{"compound": "CaV2O6", "space_group": "#60", "method": "DFT-HSE06", "calculated energy band gap [eV]": 3.8}
{"compound": "Zr2PbC MAX phase", "method": "Eliashberg theory (on r2SCAN's linear response, with PBEsol's spin-orbit correction)", "product λ⟨ω²⟩ of EPC constant and mean square phonon frequency in r2SCAN, with any SOC correction [meV²]": 358, "logarithmic moment ω_log of the Eliashberg spectral function at the r2SCAN level, after any spin-orbit correction [meV]": 17.6}
{"compound": "Sn5S6", "space_group": "#12", "method": "r2SCAN+rVV10", "ωp (E ∥ a) [eV]": 3.13, "ħω_p,b [eV]": 2.47, "plasma frequency along the c axis [eV]": 3.22, "maximum plasma frequency over all directions [eV]": 3.27}
{"compound": "InSb2Se4", "space_group": "R-3m", "method": "r2SCAN+rVV10, with independent particles", "film k at 193 nm": 1.59, "film n at 193 nm": 1.05}
{"compound": "LuTaO4", "space_group": "#13", "method": "G0W0 with spin-orbit coupling", "calculated energy band gap [eV]": 6.5}
{"compound": "ScNi6Ge6", "space_group": "#191", "method": "DFT-r2SCAN", "volume per atom [Å³/atom]": 13, "measured": "volume 13.41 Å³/atom (diffraction)"}
{"compound": "NaFe4Sb12", "space_group": "Im-3", "method": "r2SCAN+DMFT at 600 K with no U on the anions and a fixed double counting, paramagnetic, from the conductivity under 0.5 eV", "effective plasma frequency ωp from the DMFT optical spectral weight below 0.5 eV [eV]": 2.48}
{"compound": "cubic perovskite SrCrO3", "space_group": "Pm-3m", "method": "r2SCAN+DMFT at 600 K", "resistivity change with the assumed scattering rate scaled by 0.1 [%]": 21, "paramagnetic DMFT electronic thermal conductivity at 600 K [W m-1 K-1]": 3.8}
{"compound": "EuGd2Te4", "space_group": "#10", "method": "DFT-HSE06", "calculated energy band gap [eV]": 0.7}
{"compound": "CrTiVS4", "space_group": "#8", "method": "DFT-r2SCAN", "remark": "without scattering by spins", "BTE-calculated LTC along the a axis at 300 K using r2SCAN [W m-1 K-1]": 7.53, "κ_lat,b (300 K, BTE, r2SCAN) [W m-1 K-1]": 10.30, "c-axis κ_lat at 300 K from first-principles Boltzmann transport (r²SCAN) [W m-1 K-1]": 8.59, "κL (avg., isotopically pure, 300 K, r2SCAN-BTE) [W m-1 K-1]": 9.02, "r2SCAN-BTE phonon thermal conductivity at 300 K, maximised over all directions [W m-1 K-1]": 10.30}
{"compound": "Ca3SiN3", "space_group": "#148", "method": "DFT-r2SCAN", "BTE-calculated LTC along the a axis at 300 K using r2SCAN [W m-1 K-1]": 8.11, "κ_lat,b (300 K, BTE, r2SCAN) [W m-1 K-1]": 8.11, "c-axis κ_lat at 300 K from first-principles Boltzmann transport (r²SCAN) [W m-1 K-1]": 7.31, "thermal-conductivity-weighted median phonon mean free path at 300 K from r2SCAN BTE calculations [nm]": 54.5, "κL (avg., isotopically pure, 300 K, r2SCAN-BTE) [W m-1 K-1]": 7.92, "four-phonon scattering fraction for heat-carrying modes at 300 K from the Boltzmann transport equation with r2SCAN [%]": 3.4}
{"compound": "PdGe2", "space_group": "Pnnm", "method": "DFT-r2SCAN", "ρ [g cm⁻³]": 7.92, "ΔE vs. competing phases [meV/atom]": 103, "atomisation energy per atom [eV atom⁻¹]": 4.13, "density of states at the Fermi level [per eV per atom]": 0.34}
{"compound": "Hg8Pb3", "space_group": "P-1", "system": "(011) surface", "method": "DFT-r2SCAN", "surface energy σ [J m-2]": 0.3}
{"compound": "YBiO3", "space_group": "#161", "method": "DD-r2SCANH with spin-orbit coupling", "Eg^dir − Eg (DD-r2SCANH) [eV]": 0.14}
{"compound": "orthorhombic SrSnO3", "space_group": "#62", "method": "DFT-r2SCAN", "electron density-of-states effective mass [mₑ]": 0.36, "valence-band DOS effective mass [mₑ]": 3.74, "minimum CB to CB+1 separation ΔE_min around the CBM [eV]": 2.88, "minimum directional electron effective mass [mₑ]": 0.33, "electron effective mass in the heaviest direction [mₑ]": 0.40, "abs(Ec↑ − Ec↓) [eV]": 0.00}
{"compound": "ThSe2", "space_group": "Pnma", "method": "r2SCAN's bands fitted to HSE06's (with spin-orbit coupling)", "HSE06+SOC band gap of the bands used [eV]": 1.03}